Simulation summary

Y3CoAl3Si2 (P-62m) / DFT-PBEsol / formation energy -0.75 eV per atom
CuGaTe<sub>2</sub> (Pm) / HSE06+D3(BJ) / theoretical smallest direct gap 0.903 eV [experiment: CuGaTe2 (I-42d): band gap 1.2 eV]
Au<sub>2</sub>Pb (Fd-3m), -1.5% (001) biaxial strain, out-of-plane dimension fixed / DFT-PBEsol / lowest optical phonon at the zone centre (negative if imaginary) -32.62 cm⁻¹
Ge<sub>3</sub>C<sub>4</sub> (C2/m) / DFT (r2SCAN) / mean electron effective mass 0.36 electron masses
Y2Zn2Tl (P4/mbm) / DFT-PBEsol / formation energy -0.40 eV per atom
Co<sub>2</sub>PtPd (Pmmm) / WC / density of states within about 0.2 eV of the Fermi level 1.144 states/eV per atom / mean Fermi velocity 3.138 10⁵ m/s / spin polarisation near the Fermi level -68.12 % / largest spin moment on one atom 1.871 μB
Li<sub>3</sub>ClI<sub>2</sub> (Imm2) / hybrid DFT (HSE06) / theoretical band gap 5.21 eV
CsCuBr<sub>2</sub> (P4/nmm) / DFT (r2SCAN) (remark: doubtful: the result may have an error that comes from the set-up or the analysis) / mean electron effective mass 0.35 electron masses
Pb4Sb2S (I4/mmm) / AM05 / density of states within about 0.2 eV of the Fermi level 0.277 states/eV per atom
Pd3Ta2S8 (P-3m1) / rVV10 / lowest optical phonon at the zone centre (negative if imaginary) 67.37 cm⁻¹
Zn4SnS5 (R-3m) / MACE-MPA-0 (machine-learned potential) / volume 18.0 Å³ per atom
MoPt<sub>3</sub> (Pm-3m), +0.75% equibiaxial strain in (001) / hybrid DFT (HSE06) / density of states within about 0.2 eV of the Fermi level 0.546 states/eV per atom / spin polarisation near the Fermi level 72.96 % / largest spin moment on one atom 1.913 μB / energy relative to the unstrained cell 1.635 meV/atom / mean in-plane stress, positive in tension 2.257 GPa
LaZnAl2Ga (I4mm), on the lattice of LaZnAl2Si / hybrid DFT (HSE06) (remark: doubtful) / density of states within about 0.2 eV of the Fermi level 0.167 states/eV per atom
Ti<sub>3</sub>MoPd<sub>2</sub> (P-3m1) / DFT (r2SCAN) (remark: doubtful: it includes the strain energy of another functional's geometry) / formation energy -0.43 eV per atom
Pt<sub>6</sub>HfGe<sub>4</sub> (P-6m2) / PET-OMat-S (machine-learned potential) / bulk modulus 154 GPa
Pd<sub>5</sub>Zn<sub>3</sub> (Cmmm) / LAK / theoretical band gap 0.00 eV
CoTiRhSe4 (Cm) / DFT-PBEsol / formation energy -0.68 eV per atom
monoclinic Y<sub>2</sub>O<sub>3</sub>, +3% equibiaxial strain in (010) / DFT (r2SCAN) / hole mass (harmonic mean over directions) 1.387 m_e / energy relative to the unstrained cell 19.46 meV/atom / mean in-plane stress, positive in tension 7.707 GPa
ZrScGa<sub>4</sub> (P6/mmm) / hybrid DFT (HSE06) / density of states within about 0.2 eV of the Fermi level 0.259 states/eV per atom
Hg<sub>3</sub>SbI<sub>3</sub> (Pm) / TASK / hole mass (harmonic mean over directions) 0.111 m_e
infinite-layer YNiO<sub>2</sub> / r2SCAN+SOC (remark: doubtful) / net magnetic moment 0.22 μB per atom
ordered Zn<sub>0.875</sub>Mg<sub>0.125</sub>Se<sub>0.875</sub>Te<sub>0.125</sub> (P3m1) / PET-OMAD-S (machine-learned potential) (remark: without LO-TO splitting) / highest zone-center phonon frequency 320 cm⁻¹
HfZrNi<sub>2</sub>Au (Cmmm), +2% equibiaxial strain in (001) / hybrid DFT (HSE06) / theoretical band gap 0.00 eV
MgCN<sub>2</sub> (P6<sub>3</sub>/mmc) / LAK / mean electron effective mass 0.73 electron masses
Mo<sub>2</sub>GaC MAX phase (P6<sub>3</sub>/mmc), +0.75% uniaxial strain parallel to [11-20] / TM / volume 13.2 Å³ per atom
In<sub>2</sub>Sn<sub>5</sub> (R-3m) / hybrid DFT (HSE06) / theoretical band gap 0.00 eV
gray As / r2SCAN+D3(BJ) / lattice constant a 3.759 Å / lattice constant c 10.54 Å / density 5.784 g/cm³ / mean distance to the nearest neighbour 2.517 Å / shortest distance from As to its first shell of neighbours 2.517 Å / longest distance from As to its first shell of neighbours 2.517 Å [experiment: a = 3.76, c = 10.555 Å (arsenic structure, 299 K, X-ray diffraction), density 5700 kg/m³ (grey, rhombohedral)]
TaMoWReSe<sub>8</sub> (Pmm2) / rVV10 / density of states within about 0.4 eV of the Fermi level 0.470 states/eV per atom
SrFeN<sub>2</sub> (Cmce), +2.25% equibiaxial strain in (100) / DFT (r2SCAN) / theoretical band gap 0.00 eV
CuAlF<sub>6</sub> (P-3), -0.8% equibiaxial strain in (0001) / MACE-MPA-0+D3(BJ) (machine-learned potential) / volume 11.4 Å³ per atom
Y<sub>2</sub>TiLi<sub>6</sub> (P6/mmm) / DFT-PBEsol (remark: doubtful) / density of states within about 0.2 eV of the Fermi level 1.018 states/eV per atom / largest spin moment on one atom 1.809 μB
V<sub>5</sub>Rh<sub>6</sub>Ni (Immm) / DFT (r2SCAN) / longest distance from Ni to its first shell of neighbours 2.744 Å